{"compound": "Pb3ZrTi2O9", "space_group": "P4mm", "method": "r2SCAN", "remark": "doubtful: it relaxed to a cell whose proportions differ from the given one's by over 8%", "E_form [eV per atom]": -2.59}
{"compound": "AlCu", "space_group": "P4/nmm", "method": "SevenNet-0 (machine-learned potential)", "E_form [eV per atom]": -0.19, "measured": "AlCu (C2/m): formation enthalpy = -9.8 kcal/mol, or -0.212 eV/atom (298 K)"}
{"compound": "GaAsP2S6", "space_group": "P2_1", "method": "rev-vdW-DF2", "E_form [eV per atom]": -0.28}
{"compound": "tetragonal AgGaS2", "method": "r2SCAN", "E_form [eV per atom]": -0.64, "measured": "formation enthalpy = -302.8 kJ/mol (298 K, EMF)"}
{"compound": "Hf4WC5", "space_group": "R-3m", "method": "PBEsol", "E_form [eV per atom]": -0.81}
{"compound": "KBa3Ru2O9", "space_group": "P6_3/mmc", "method": "PBE", "E_form [eV per atom]": -1.83}
{"compound": "Ba2BiVO6", "space_group": "I4/m", "method": "PBE", "E_form [eV per atom]": -2.39}
{"compound": "Li2CaSi", "space_group": "Pm-3m", "method": "PBEsol", "remark": "doubtful: it includes the strain energy of another functional's geometry", "E_form [eV per atom]": -0.09}
{"compound": "RbNi4In6", "space_group": "P-6m2", "method": "SevenNet-l3i5 (machine-learned potential)", "E_form [eV per atom]": -0.01}
{"compound": "Sn3GeO4", "space_group": "C2/m", "method": "LDA", "remark": "doubtful: it includes the strain energy of another functional's geometry", "E_form [eV per atom]": -1.38}
{"compound": "Ge4SSe7", "space_group": "C2", "method": "PBE+D3(BJ)", "remark": "doubtful: it relaxed to a cell whose proportions differ from the given one's by over 8%", "E_form [eV per atom]": -0.25}
{"compound": "L11 PtCo", "method": "LDA", "remark": "not the ground state; doubtful: it includes the strain energy of another functional's geometry", "E_form [eV per atom]": 0.05, "measured": "PtCo (P4/mmm): formation enthalpy = -25 kJ/mol (thermochemical compilation)"}
{"compound": "cubic PbTiO3", "system": "relaxed from Pm-3m", "method": "LAK", "remark": "doubtful: it includes the strain energy of another functional's geometry", "E_form [eV per atom]": -2.63, "measured": "PbTiO3 (distorted CaTiO3 type, P4mm): formation enthalpy = -286.5 kcal/mol (298 K)"}
{"compound": "Zr4C3N", "space_group": "Pm-3m", "method": "PBE", "remark": "doubtful: it includes the strain energy of another functional's geometry", "E_form [eV per atom]": -1.19}
{"compound": "KYHf2O6", "space_group": "P4/mmm", "method": "PBEsol", "remark": "doubtful: it includes the strain energy of another functional's geometry", "E_form [eV per atom]": -3.19}
{"compound": "Mn3RhN", "space_group": "Pm-3m", "method": "LDA", "remark": "doubtful: a missing or small moment may come from starting with too little spin, or none", "E_form [eV per atom]": -0.35}
{"compound": "HfNiGe", "space_group": "F-43m", "method": "PET-OMat-S (machine-learned potential)", "E_form [eV per atom]": -0.74}
{"compound": "CaMgZnN2", "space_group": "P2/c", "method": "PBEsol", "remark": "doubtful: it includes the strain energy of another functional's geometry", "E_form [eV per atom]": -0.70}
{"compound": "Mn2SnTiO6", "space_group": "R3", "method": "PBEsol", "E_form [eV per atom]": -2.01}
{"compound": "SbGaS2Te", "space_group": "Imm2", "method": "LDA", "remark": "doubtful: it includes the strain energy of another functional's geometry", "E_form [eV per atom]": -0.23}
{"compound": "ZnAl4", "space_group": "Ccce", "method": "PET-OMAD-S (machine-learned potential)", "E_form [eV per atom]": 0.11}
{"compound": "CuPt-ordered Ga2PAs", "space_group": "R3m", "method": "PBE", "remark": "doubtful: it includes the strain energy of another functional's geometry", "E_form [eV per atom]": -0.37}
{"compound": "K5Sr2Bi3", "space_group": "I4/mmm", "method": "MACE-MPA-0 (machine-learned potential)", "E_form [eV per atom]": -0.53}
{"compound": "Ga5AlAs3Sb3", "space_group": "P3m1", "method": "PBE", "E_form [eV per atom]": -0.23}